First-principles data

[PET-OMAD-S (machine-learned potential)] NbRh (P4/mmm): shear modulus (Hill average) = 75.53 GPa, Young's modulus (Hill average) = 203.1 GPa, elastic constant C11 = 353.1 GPa, elastic constant C12 = 99.19 GPa, elastic constant C13 = 180.9 GPa, elastic constant C33 = 349.5 GPa
[PBEsol] ZnCaO2 (I4_1/amd) (remark: without LO-TO splitting): top optical phonon = 511 cm-1
[PBE] hcp Cd (P63/mmc), +1.5% biaxial strain in the (10-10) plane: volume = 22.5 Å³/atom; vs observed: unstrained Cd (P63/mmc): volume 21.59 Å³/atom (diffraction)
[PBEsol] α-titanium: density = 4.764 g/cm³, mean distance to the nearest neighbour = 2.839 Å, lattice constant a = 2.898 Å, lattice constant c = 4.588 Å, mean distance from the Ti site to its 12 nearest neighbours = 2.869 Å; vs observed: density 4.54 g/cm³ (hexagonal), a = 2.951, c = 4.685 Å (hexagonal)